Simulation summary

Crystal; Space group; System; experiment; Functional; Remark; Result
magnesium hexafluorotitanate (MgTiF₆); R3̄, no. 148; -; -; GW (G0W0 from PBE); -; calculated lowest direct bandgap 8.846 eV
Ag₂BaNb₂O₇; I4/mmm, no. 139; -; -; PBEsol; -; calculated lowest direct bandgap 1.362 eV
AgHg2GaTe4; I-42m; -2.25% biaxial strain in the (001) plane; -; revPBE0; -; calculated lowest direct bandgap 1.137 eV
NaSeO4; P-1; -; -; PBEsol; -; calculated lowest direct bandgap 2.916 eV
O₆Pb₂SnTi; Fm3̄m, no. 225; -; -; TASK; -; calculated lowest direct bandgap 3.824 eV
CdK₂SiTe₄; I4̄2m, no. 121; +2% biaxial strain in the (110) plane; -; HSE06; -; "calculated lowest direct bandgap 1.968 eV; energy difference ΔE with respect to the unstrained lattice 3.443 meV/atom; mean in-plane normal stress in the tension-positive convention 0.790 GPa"
AsBaK; P6̄2m, no. 189; on the lattice of KBaSb; -; r²SCAN; -; calculated lowest direct bandgap 0.736 eV
AgLiSc₂Te₄; Ima2, no. 46; -; -; r2SCAN0; -; calculated lowest direct bandgap 1.961 eV
Ag₂AsCs₄P; Amm2, no. 38; -1.6% biaxial strain in the (100) plane; -; revPBE0; -; calculated lowest direct bandgap 2.382 eV
C₆F₈O₄; P1̄, no. 2; +3% uniaxial strain along [100]; -; HSE06+D3; -; calculated lowest direct bandgap 4.582 eV
S8O; Pca21; -; -; LMBJ; -; calculated lowest direct bandgap 3.189 eV
C₆H₁₂N₂PdS₄; P1̄, no. 2; -1% biaxial strain in the (100) plane; -; optB88-vdW; -; calculated lowest direct bandgap 2.252 eV
PtS₈SnTi₂; P2/m, no. 10; +1% biaxial strain in the (001) plane, other dimensions held; -; HSE06+D3(BJ); -; calculated lowest direct bandgap 1.185 eV
GaIn₄N₅; I4̄, no. 82; -; Ga0.2In0.8N (alloy, P63mc): band gap = 0.98 eV (film, 10 K, photoluminescence); SOGGA11; doubtful: the gap is so narrow that the bands may be crossed or inverted; calculated lowest direct bandgap 0.106 eV
In8As7Sb; P-4m2; -; -; HISS+SOC; -; calculated lowest direct bandgap 0.536 eV
BP; P63/mmc; +1.5% biaxial strain in the (0001) plane, other dimensions held; BP (F-43m): smallest direct gap = 4.25 eV (film, photo- and electroreflectance); HSE06; -; "calculated lowest direct bandgap 1.394 eV; mh* (harmonic average over directions) 0.393 mₑ"